F4 Mn1 Na2 (Pbam, No. 55)
functional: r2SCAN
remark: the magnetic order is undecided
net magnetic moment μ: 0.00 μ_B/atom

D019 Mn3Ga (P63/mmc)
functional: LDA
energy gain of noncollinear order over the lowest collinear state: 32.0 meV per magnetic atom
frozen-geometry noncollinear (NCL) energy gain: 41.4 meV per magnetic atom
noncoplanar stabilization energy relative to the most stable coplanar or collinear spin configuration: 0.0 meV per magnetic atom
energy lowering from the trial's own spin structure to the most stable one found, whether collinear or non-collinear: 32.0 meV per magnetic atom
∠(Si, Sj) for the closest spins that are neither parallel nor antiparallel: 120 degrees
resultant moment per magnetic site with spin orientations relaxed: 0.00 μ_B

Ba5 C2 O10 Sr1 (P2/c, No. 13)
functional: r2SCAN
ΔHf: -2.55 eV/atom

Al2 Gd2 Li1 Mg1 (C2/m, No. 12)
functional: r2SCAN
bulk modulus B0: 53 GPa

BaSr2Cu3P3 (P-62m)
functional: HSE06
calculated minimum direct band gap: 0.76 eV

Cs1 F6 Fe1 Ni1 (Imma, No. 74)
functional: r2SCAN+U
net magnetic moment μ: 0.33 μ_B/atom

Fe1 Lu3 Os5 (R-3m, No. 166)
functional: LDA
net magnetic moment μ: 0.00 μ_B/atom

S2 Sn1 Sr1 (P41212, No. 92)
functional: HSE06
calculated energy gap: 0.77 eV

Ca2 O6 Pt1 Rh1 (P21/c, No. 14)
functional: r2SCAN
remark: the magnetic order is undecided
maximum local magnetic moment: 0.45 μ_B
spontaneous magnetization: 0.10 T
absolute spin polarisation at the Fermi level: 100 %
energy by which FM order is favored over the best competing order: 0.0 meV per magnetic atom

Ba1 Li1 Pd1 Si1 (P4/nmm, No. 129)
functional: r2SCAN
net magnetic moment μ: 0.00 μ_B/atom

Eu1 O4 S1 (Cmcm, No. 63)
functional: r2SCAN+rVV10
volume: 14.2 Å³ per atom

Mn1 Na2 O4 (Cmcm, No. 63), bands: r2scan
functional: constrained RPA (on r2SCAN's bands without spin)
partially screened Coulomb interaction U of the frontier d bands (cRPA): 4.7 eV
intra-atomic exchange parameter J_cRPA for the frontier d states: 0.34 eV
frontier d-band interaction-to-bandwidth ratio U/W (cRPA): 6.75
ratio (cost of electron transfer between two ions)/(orbital broadening by hopping): 7.55

Co9 Se8 (P1, No. 1)
functional: r2SCAN
ΔHf: -0.18 eV/atom
measured: Co9 Se8 (Fm-3m): formation enthalpy -617.6 kJ/mol (298.15 K, direct synthesis calorimetry)

Co5 Nb4 Sb5 (I-4, No. 82)
functional: r2SCAN
volume: 18.2 Å³ per atom

CmHf2Ta2C5 (C2/m)
functional: r2SCAN
calculated density: 13.58 g/cm^3
energy relative to competing phases: 53 meV/atom
energy of cohesion: 7.79 eV/atom
DOS at EF: 0.18 per eV per atom

Ra2BaPoO6 (Fm-3m)
functional: PBEsol
ΔHf: -2.05 eV/atom

H (P63/mmc, No. 194)
functional: r2SCAN+rVV10
volume: 13.2 Å³ per atom

In1 Sc2 (P63/mmc, No. 194)
functional: r2SCAN
shear modulus: 42 GPa
modulus of elasticity in tension: 106 GPa

B1 Ir1 Na1 (P63/mmc, No. 194)
functional: r2SCAN
net magnetic moment μ: 0.00 μ_B/atom

Cl2 O11 Te4 Zr2 (P-1, No. 2)
functional: r2SCAN+rVV10
calculated density: 4.89 g/cm^3
energy relative to competing phases: -20 meV/atom
energy of cohesion: 4.91 eV/atom

I1 Na1 O6 Ra2 (R-3m, No. 166)
functional: r2SCAN
mass of O2 liberated in step 1 per unit mass of starting material: 9.2 %

Mn5 Nb2 O12 (R-3, No. 148)
functional: PBE+U
maximum local magnetic moment: 4.31 μ_B
spontaneous magnetization: 0.00 T
energy by which FM order is favored over the best competing order: -15 meV per magnetic atom

calcite-type VBO3
functional: r2SCAN+U fit to orders, Monte Carlo
Curie temperature from energy mapping: 57 K
measured: Curie temperature 32 K (roughly)

Ag2 I3 K1 (R3m, No. 160)
functional: HSEsol
volume: 37.1 Å³ per atom